Task: estimate the SevenNet-0 (machine-learned potential) result for MoW$_{2}$Re (Ama2).
Answer: compression modulus 347 GPa

Task: estimate the r2SCANh result for zincblende SiGe (1 1 0) (H-terminated 13.9 Å slab).
Answer: ionization potential (IP) 4.87 eV

Q: What does HSE give for CdMgTe$_{2}$ (P3m1)?
A: The calculated widest gap in the density of states around E$_{F}$ is 2.254 eV and the calculated electronic gap between occupied and empty levels is 2.254 eV.

Task: estimate the DFT-LDA result for an atomically thin sheet of SnBiSbTe$_{4}$ (R3m) (1L nanosheet).
Answer: E$_{form}$ -0.16 eV atom⁻¹

Task: estimate the HSE06@PBE result for GeSi$_{5}$ (P$\bar{1}$).
Answer: calculated widest gap in the density of states around E$_{F}$ 1.145 eV and calculated electronic gap between occupied and empty levels 1.145 eV

Q: What does rev-vdW-DF2 give for 1T-SnSe2 (P-3m1)?
A: The calculated minimum direct band gap is 0.716 eV.
Measurements on SnSe2 (P-3m1) find a smallest direct gap of 1.62 eV (CdI2 type (C6), direct transition, optical absorption).

Q: What does GGA-PBEsol give for the (010) surface of alpha-V2O5 (Pmmn) (17.5 Å film)?
A: The E$_{surf}$ is 0.70 J/m².

Task: estimate the HSE06@PBE result for AlGaN$_{2}$ (11$\bar{2}$0) (P3m1) (film 7.9 angstroms in thickness).
Answer: conduction band minimum below the vacuum level 3.30 eV

Task: estimate the optB88-vdW result for Hf$_{3}$P$_{2}$S$_{3}$ (P$\bar{6}$2m).
Answer: E$_{form}$ -1.32 eV atom⁻¹

Q: What does WC give for Na$_{4}$MoWO$_{8}$ (F$\bar{4}$3m)?
A: The volume per atom is 13.6 A^3/atom.

Task: estimate the GGA-PBE result for Ag$_{2}$CuAl$_{3}$ (P3m1).
Answer: unit-cell parameter a 2.911 angstrom and length of lattice vector c 13.08 angstrom

Task: estimate the PET-OMat-S+D3(BJ) (machine-learned potential) result for a neutral Si vacancy (site 1 of 2) in GeSi5N8 (I-4) (28-atom cell, from the pure elements).
Answer: defect formation energy 10.51 eV

Task: estimate the GGA-PBEsol result for Li$_{5}$Mg (10$\bar{1}$0) (P$\bar{6}$2m) (film 9.1 angstroms in thickness).
Answer: work function φ 3.02 eV

Task: estimate the r²SCAN result for Ag$_{2}$Au$_{3}$In$_{5}$ (Pm).
Answer: electronic density of states near the Fermi level (within about 0.4 eV) 0.324 states/eV per atom

Task: estimate the mBJ result for vanadium on the molybdenum site in wolframite-type manganese molybdate (P2/c) (1 out of 4) (remark: doubtful).
Answer: net magnetic moment of the simulation cell (spin only) 0.307 μB and max. atomic spin moment m$_{s}$ 3.913 μB

Task: estimate the SCAN result for tellurium on the selenium site (next to 1 Hg and 3 Mg) in MgHgSe$_{2}$ (R3m) (1 out of 14) (remark: doubtful: it includes the strain energy of another functional's geometry).
Answer: ΔE$_{sub}$ 0.70 eV

Task: estimate the GGA-PBEsol result for Al substituting for Cd (site 1 of 3) in Cd3ZnSe4 (P3m1) (8.33% Al).
Answer: unit-cell parameter a 4.208 angstrom, length of lattice vector c 13.93 angstrom, mean dopant-site bond length (CN = 4) 2.440 angstrom and volumetric strain based on volume per atom -0.227 %

Q: What does MACE-MPA-0+D3(BJ) (machine-learned potential) give for In substituting for Cd (site 1 of 2) in CdZnTe2 (P3m1) (1 in 8)?
A: The ΔE$_{sub}$ is 0.36 eV.

Task: estimate the PBEsol+D3(BJ) result for an atomically thin sheet of Sn$_{2}$S$_{3}$Se (Pmc2$_{1}$) (1L nanosheet) (remark: doubtful).
Answer: ionization potential (IP) 6.15 eV

Q: What does GGA-PBEsol give for ScAl$_{5}$In$_{2}$N$_{8}$ (P2/m)?
A: The volume per atom is 9.7 A^3/atom.

Q: What does r²SCAN give for WMo (1 0 0) (C2/m) (film 8.9 angstroms in thickness)?
A: The electronic density of states near the Fermi level (within about 0.2 eV) is 0.725 states/eV per atom.

Task: estimate the r²SCAN result for MgF2 (Pa-3).
Answer: calculated bandgap energy 8.07 eV
In experiments on MgF2 (P42/mnm), the band gap is 12.0 eV.

Q: What does GGA-PBE give for LiNbO$_{2}$ (lithium niobite) (P6$_{3}$/mmc) (biaxially strained by +1% in the (0001) plane)?
A: The unit-cell parameter a is 2.948 angstrom and the length of lattice vector c is 10.48 angstrom.
In experiments on unstrained LiNbO2 (P63/mmc), a = 2.9, c = 10.46 Å (experimental value quoted from earlier work).

Task: estimate the DFT-LDA result for Fe3Ni5 (P2/m).
Answer: spin polarisation of the electronic states near the Fermi level -27.70 % and max. atomic spin moment m$_{s}$ 2.298 μB